Simulation summary

According to r2SCAN+D3(BJ), Sn4S5Se2Te (P3m1) (-0.75% uniaxial strain along [11-20]) has a theoretical band gap of 0.0 eV.

According to DFT-HSE06, triclinic CuInSe3SnTe (No. 1) (uniaxially strained by +1.2% along [010]) has a theoretical band gap of 1.3 eV.

According to HSEsol, rhombohedral zinc metagermanate (No. 155) has a theoretical band gap of 3.8 eV.

According to evGW0@r2SCAN, Al4GaP3As2 (Cm) has a theoretical band gap of 1.9 eV.

At the DFT-HSE06 level, rhombohedral CdHg2ZnTe4 (cadmium mercury zinc telluride) (No. 160) shows a theoretical band gap of 0.7 eV.

According to DFT-HSE06, hexagonal LiBaBi intermetallic (No. 194) has a theoretical band gap of 1.0 eV.

According to DFT-HSE06, orthorhombic Sr4AuZn3 intermetallic (No. 25) ((001) plane strained biaxially by -2%) has a theoretical band gap of 0.0 eV.

At the PBEsol+DMFT level, orthorhombic LuOPV (No. 51) ((100) plane strained biaxially by +1%) shows a theoretical band gap of 0.6 eV.

At the SCAN level, Ni5Al6 (Immm) (+2% biaxial strain in the (001) plane) shows a theoretical band gap of 0.0 eV.

At the DFT-HSE06 level, orthorhombic Ag2S2SnTe2Zn (No. 42) shows a theoretical band gap of 0.2 eV.

According to HSEsol, CaLaNi4Ge4 (P4/mmm) has a theoretical band gap of 0.0 eV.

At the r2SCAN0 level, MgTiS3 (C2/c) shows a theoretical band gap of 3.2 eV.

At the PBEsol+DMFT level, 1T-NiTe2 (P-3m1) shows a theoretical band gap of 0.0 eV. Experimentally, it has a band gap of 0 eV (a metal, no gap).

At the PBEsol+D4 level, trigonal Mg2CdZnO4 (magnesium cadmium zinc oxide) (No. 156) shows a theoretical band gap of 0.8 eV.

At the HSEsol level, trigonal Be4Hg2SeTe5 (No. 156) shows a theoretical band gap of 0.7 eV.

At the HSE03 level, tetragonal AlW7 intermetallic (No. 123) shows a theoretical band gap of 0.0 eV.

According to DFT-r2SCAN, rhombohedral ScIn2Al2Sb5 (scandium indium aluminum antimonide) (No. 160) has a theoretical band gap of 0.5 eV.

At the DFT (LDA) level, MnS2 (P63mc) (spins up-down-up-down) shows a theoretical band gap of 0.0 eV. In experiments on MnS2 (Pa-3), the band gap is 2.0 eV (approximate value quoted from Zhou et al.).

At the DFT-r2SCAN level, triclinic Mg4SSe4Zn (No. 1) shows a theoretical band gap of 3.1 eV.

At the DFT (LDA) level, rhombohedral Ga2K2S3Se (No. 160) (fixed Tl2Ga2S3Se cell) shows a theoretical band gap of 0.0 eV.

At the DFT-PBEsol level, Bi4SeTe5 (Imm2) shows a theoretical band gap of 0.0 eV.

At the DD-r2SCANH level, trigonal AlAgMo2O8 (aluminum silver molybdenum oxide) (No. 164) shows a theoretical band gap of 6.4 eV.

At the DFT (LDA) level, Cs2HfBr5I (I4mm) shows a theoretical band gap of 2.7 eV.

At the DD-r2SCANH level, VNO2F6 (Cmmm) (at 1 GPa) shows a theoretical band gap of 7.6 eV.

According to DFT-HSE06, Ga2Sb2NP3 (P3m1) (on the lattice of Ga2Al2NP3) has a theoretical band gap of 0.0 eV.

According to DFT-HSE06, InAlPAs (Cm) has a theoretical band gap of 1.9 eV.

According to DFT-HSE06, monoclinic silicon (No. 12) has a theoretical band gap of 0.8 eV. When Si (Fd-3m) is measured, the band gap is 1.14 eV (undoped).

According to DFT-HSE06, triclinic BaHSb (No. 1) ((010) plane strained biaxially by -1.5%) has a theoretical band gap of 0.9 eV.

According to PBEsol+D3(BJ), cubic potassium hexabromotellurate (No. 225) (uniaxially strained by -3% along [001]) has a theoretical band gap of 1.9 eV. As measured, unstrained K2TeBr6 (P21/c) has an optical gap of 2.17 eV (optical).

At the LAK level, orthorhombic CrCo intermetallic (No. 62) shows a theoretical band gap of 0.0 eV.

At the r2SCAN0 level, Sn4SeS3 (Cm) (Cm order with 50% unlike pairs) shows a theoretical band gap of 1.4 eV. When SnS0.75Se0.25 (alloy, orthorhombic, Pnma) is measured, the smallest direct gap is 1.2 eV (film, UV-Vis transmission).

According to DFT (LDA), hexagonal Co3Ni intermetallic (No. 187) ((0001) plane strained biaxially by +0.5%) has a theoretical band gap of 0.0 eV.